{"compound": "ordered MoS0.5SeTe0.5", "space_group": "No. 160", "system": "-2.4% biaxial strain in the (0001) plane", "method": "MACE-MPA-0+D3(BJ) (machine-learned potential)", "volume [Å³/atom]": 20}
{"compound": "ordered InSb0.75P0.25", "space_group": "No. 8", "method": "DFT-PBEsol", "volume [Å³/atom]": 32}
{"compound": "ZrNbTi2N4", "space_group": "No. 25", "method": "DFT-PBEsol", "volume [Å³/atom]": 10}
{"compound": "Hf2TiAlC4", "space_group": "No. 47", "method": "PET-OMAD-S (machine-learned potential)", "volume [Å³/atom]": 11}
{"compound": "ScIr2CuB2", "space_group": "No. 65", "method": "DFT-r2SCAN", "volume [Å³/atom]": 12}
{"compound": "3R-MoS2", "space_group": "R3m", "system": "+1% uniaxial strain along [1-100]", "method": "PET-MAD-S 1.6+D3(BJ) (machine-learned potential)", "volume [Å³/atom]": 18, "measured": "unstrained MoS2 (R3m): volume 17.68 Å³/atom (diffraction)"}
{"compound": "MoRu3Al2", "space_group": "P4/mmm", "method": "optPBE-vdW", "volume [Å³/atom]": 14}
{"compound": "Ta2NbPt", "space_group": "P4/mmm", "method": "vdW-DF-cx", "volume [Å³/atom]": 17}
{"compound": "In2Al2P3Sb", "space_group": "R3m", "method": "DFT-r2SCAN", "volume [Å³/atom]": 25}
{"compound": "SnPtS3Se", "space_group": "C2/m", "method": "PET-OMAD-S (machine-learned potential)", "volume [Å³/atom]": 22}
{"compound": "PtZnSi", "space_group": "P4/nmm", "method": "DFT-PBEsol", "volume [Å³/atom]": 16}
{"compound": "BaPt2Ni", "space_group": "R-3m", "method": "DFT-HSE06", "volume [Å³/atom]": 23}
{"compound": "ordered In0.5Ga0.5Se", "space_group": "No. 156", "system": "at 0.5 GPa", "method": "r²SCAN+D4", "volume [Å³/atom]": 27}
{"compound": "Pd3CuAu2In6", "space_group": "No. 148", "method": "TM", "volume [Å³/atom]": 20}
{"compound": "half-Heusler MgPtSb", "space_group": "F-43m", "method": "DFT-HSE06", "volume [Å³/atom]": 21}
{"compound": "RhCu2Ga", "space_group": "P4/mmm", "system": "+3% uniaxial strain along [110]", "method": "SevenNet-0 (machine-learned potential)", "volume [Å³/atom]": 13}
{"compound": "ordered Rb0.5Na0.5GeH3", "space_group": "No. 6", "method": "DFT (LDA)", "volume [Å³/atom]": 15}
{"compound": "TiIn3", "space_group": "No. 139", "method": "PET-OMat-S (machine-learned potential)", "volume [Å³/atom]": 22}
{"compound": "Rb2Ca2PAs", "space_group": "P4mm", "method": "DFT (LDA)", "volume [Å³/atom]": 31}
{"compound": "ilmenite CdSnO3", "method": "DFT-r2SCAN", "volume [Å³/atom]": 13}
{"compound": "MgBePN3", "space_group": "No. 8", "method": "PET-OMAD-S (machine-learned potential)", "volume [Å³/atom]": 9}
{"compound": "ScAu4Al", "space_group": "No. 216", "method": "OFR2", "volume [Å³/atom]": 19}
{"compound": "Mg2Pd3Sn2", "space_group": "No. 160", "method": "DFT (LDA)", "volume [Å³/atom]": 18}
{"compound": "Lu3BiSb2O6", "space_group": "C2/m", "method": "DFT-HSE06", "volume [Å³/atom]": 17}